First-principles data

Calculations on cubic Zn6SnO8 (space group Fm-3m) with PBEsol+U yield a calculated smallest valence-to-conduction band gap at the same k-point of 1.399 eV. Calculations on Cs2Te5 (space group C2/m) with hybrid DFT (HSE06) yield a calculated smallest valence-to-conduction band gap at the same k-point of 1.329 eV. Calculations on LaYMo2N6 (space group Amm2) (-0.75% biaxial strain in the (010) plane) with hybrid DFT (HSE06) yield a calculated smallest valence-to-conduction band gap at the same k-point of 1.902 eV. As measured, ZnS (cubic, F-43m) has a band gap of 3.67 eV (298 K). With hybrid DFT (HSE06), we obtain for rhombohedral ZnS (space group R3m) a calculated smallest valence-to-conduction band gap at the same k-point of 3.324 eV. When La2O3 (C-form, Ia-3) is measured, the optical gap is 5.6 eV (film, onset of strong absorption, UV absorption edge). With vdW-DF, we obtain for rhombohedral La2O3 (space group R-3) a calculated smallest valence-to-conduction band gap at the same k-point of 3.936 eV. Calculations on monoclinic HfTiRuPtSb2 (space group Cc) (+0.8% uniaxial strain along [010]) with DSH+SOC yield a calculated smallest valence-to-conduction band gap at the same k-point of 1.455 eV. With hybrid DFT (HSE06), we obtain for AgTl2AlF6 (space group Fm-3m) a calculated smallest valence-to-conduction band gap at the same k-point of 5.024 eV. Calculations on Li2TlGaTe4 (space group I-4) (-2% uniaxial strain along [001]) with mBJ yield a calculated smallest valence-to-conduction band gap at the same k-point of 1.537 eV. Calculations on rhombohedral ordered CdS0.8Se0.2 (space group R3m) with HISS yield a calculated smallest valence-to-conduction band gap at the same k-point of 2.092 eV. With DFT (r2SCAN), we obtain for tetragonal Li2GaBTe4 (space group I-4) a calculated smallest valence-to-conduction band gap at the same k-point of 2.244 eV. In the lab, Mg0.5Zn0.5O (alloy, P63mc) shows a band gap of 4.5 eV (film). Calculations on orthorhombic ordered Mg0.5Zn0.5O (space group Pmc2_1) with evGW0@r2SCAN yield a calculated smallest valence-to-conduction band gap at the same k-point of 4.641 eV. Calculations on rhombohedral ordered Hg0.2Cd0.8Se0.2Te0.8 (space group R3m) with r2SCAN+rVV10+SOC (remark: doubtful: the gap is so narrow that the bands may be crossed or inverted) yield a calculated smallest valence-to-conduction band gap at the same k-point of 0.109 eV. With DFT (PBEsol), we obtain for tetragonal LiIn3Sb2Te2 (space group P-4m2) a calculated smallest valence-to-conduction band gap at the same k-point of 0.191 eV. With r2SCAN+D3(BJ)-ATM, we obtain for trigonal AgRhS2 (space group P-3m1) a calculated smallest valence-to-conduction band gap at the same k-point of 0.659 eV. Experimentally, SnSe2 (CdI2 type, P-3m1) has a smallest direct gap of 1.97 eV (single crystal, 77 K, allowed direct transitions, optical absorption edge). With HSE06+D3(BJ), we obtain for cubic SnSe2 (space group Fd-3m) a calculated smallest valence-to-conduction band gap at the same k-point of 1.168 eV. Calculations on monoclinic Cd4MgZnSe5Te (space group Cm) (-3% biaxial strain in the (001) plane, other dimensions held) with hybrid DFT (HSE06) yield a calculated smallest valence-to-conduction band gap at the same k-point of 1.758 eV, an E_strained − E_unstrained of 18.61 meV atom⁻¹ and a mean in-plane stress σ_∥ (positive = tensile) of -3.694 GPa. Calculations on trigonal LaCu2InO4 (space group P-3m1) with hybrid DFT (HSE06) yield a calculated smallest valence-to-conduction band gap at the same k-point of 2.378 eV. Calculations on rhombohedral AuLiF6 (space group R-3) with hybrid DFT (HSE06) yield a calculated smallest valence-to-conduction band gap at the same k-point of 4.238 eV. Calculations on rhombohedral Pb3CdSSe3 (space group R3m) with DFT-LDA yield a calculated smallest valence-to-conduction band gap at the same k-point of 0.424 eV. With TM, we obtain for Cu2CdSiSSe3 (space group Cm) (+1.6% uniaxial strain along [100], other dimensions held) a calculated smallest valence-to-conduction band gap at the same k-point of 0.643 eV. With SOGGA11-X, we obtain for Ba2AgSb (space group R3m) a calculated smallest valence-to-conduction band gap at the same k-point of 2.422 eV. With DFT (PBEsol), we obtain for tetragonal ordered Mg0.8Zn0.2O (space group I4/m) a calculated smallest valence-to-conduction band gap at the same k-point of 3.854 eV. With DFT (PBEsol), we obtain for monoclinic InAl2GaBAs5 (space group Cm) (+2% biaxial strain in the (001) plane) a calculated smallest valence-to-conduction band gap at the same k-point of 0.514 eV. Calculations on triclinic SnPbAuI7 (space group P1) with DFT (r2SCAN) yield a calculated smallest valence-to-conduction band gap at the same k-point of 1.069 eV.